DFT results

Experiment gives Ru (P63/mmc) a volume of 13.55 Å³/atom (diffraction).
Q: What does EAM (force field) give for face-centered cubic Ru?
A: The mean atomic volume is 14.3 Å³/atom.

Measurements on Ti2N (I41/amd) find a volume of 12.58 Å³/atom (diffraction).
Q: What does PBE give for delta′-Ti₂N?
A: The mean atomic volume is 12.7 Å³/atom.

Q: What does LDA give for LaBi3 in Pm-3m?
A: The mean atomic volume is 29.3 Å³/atom.

Q: What does rSCAN give for Be3Y2As4 in P-6m2?
A: The mean atomic volume is 21.8 Å³/atom.

Q: What does MACE-MPA-0 (machine-learned potential) give for NiCu2 in Fmmm?
A: The mean atomic volume is 11.6 Å³/atom.

In the lab, PdF2 (P42/mnm) shows a volume of 13.87 Å³/atom (diffraction).
Q: What does PET-OMat-S (machine-learned potential) give for PdF2 in Pa-3?
A: The mean atomic volume is 13.0 Å³/atom.

Q: What does MACE-MPA-0 (machine-learned potential) give for Sr2HfRuO6 in P4/mmm?
A: The mean atomic volume is 13.5 Å³/atom.

Q: What does MACE-MPA-0 (machine-learned potential) give for tetragonal Sr₂CeSnO₆ in P4/mmm, no. 123?
A: The mean atomic volume is 15.6 Å³/atom.